Simulation summary

compound, symmetry, case, measured, method, remark, result
Hf3InN4, "Pm-3m, #221", "Sc_Hf center, site fraction 1/24", -, DFT-PBEsol, -, unit cell dimension a 4.558 Å; avg. dopant–NN distance (6 neighbors) 2.285 Å; relative change in mean atomic volume -0.082 %
Co2Ni2Si7Ge, Fmm2, "As substituting for Si (site 1 of 5), 1 in 14", -, DFT (LDA), -, density of electronic states g(E) within roughly 0.4 eV on either side of the Fermi level 0.239 states/eV per atom
Ge5Si, "R3, #146", "V_Si^× center (site 1 of 2), 24-atom host supercell, Ge-rich regime", -, rev-vdW-DF2, doubtful: it includes the strain energy of another functional's geometry, E_f 1.90 eV
AgC2KMo2, "P-6m2, #187", "V_Mo^× center, cell size N_atoms = 24", -, DFT-PBE, -, density of electronic states g(E) within roughly 0.4 eV on either side of the Fermi level 0.584 states/eV per atom
BiTeI, P3m1, "sheet, 3 layers", -, HSE06@PBE, doubtful, IP 6.14 eV
(11-20)-oriented CdPbTe2 surface, "R-3m, #166", 9.0 Å thick, -, PET-OMat-S (machine-learned potential), -, γ_surf 0.11 J m-2
ordered SnS0.5Se1.5, "P3m1, #156", "Nb_Sn center (next to 6 Se), site fraction 1/8", -, DFT-r2SCAN, "doubtful: the moment doesn't fit the electron count, so bands are partly filled on this k-mesh", calculated energy of the lowest unoccupied state relative to the highest occupied state 0.000 eV
α-Ga2O3, R-3c, "(0001) surface, 6.7 Å film", "bulk Ga2O3 (α, corundum, R-3c): band gap = 5.1 eV", DFT-PBEsol, -, calculated band gap 3.14 eV
(11-20)-oriented 15R-SZn surface, -, 7.7 Å thick, "bulk SZn (sphalerite, F-43m): band gap = 3.6 eV", DFT (LDA), -, calculated band gap 2.41 eV
(0001)-oriented rhombohedral Bi surface, -, 15.5 Å thick, -, DFT-PBE, doubtful, density of electronic states g(E) within roughly 0.2 eV on either side of the Fermi level 0.136 states/eV per atom
CrOCl, -, sheet, -, PBE+U, -, calculated widest gap in the density of states around EF 1.675 eV; calculated energy of the lowest unoccupied state relative to the highest occupied state 1.675 eV
(11-20)-oriented C4NbTa2Ti surface, "R3m, #160", 6.3 Å thick, -, DFT-PBE, -, work function φ 4.12 eV
shandite Rh3S2Sn2, "R-3m, #166", -, "a = 5.612 Å (293 K, X-ray diffraction)", DFT-r2SCAN, -, unit cell dimension a 5.693 Å; lattice parameter c 13.32 Å
Cl6CsPbRb3, "R-3c, #167", -, -, DFT-PBE, -, enthalpy of formation -1.78 eV per atom
Al2NbNi, "I-4m2, #119", -, -, DFT-r2SCAN, doubtful: it includes the strain energy of another functional's geometry, enthalpy of formation -0.27 eV per atom
(11-20)-oriented ordered Ga0.5Al0.5N surface, "P3m1, #156", 6.2 Å thick, -, DFT (LDA), -, IP 6.08 eV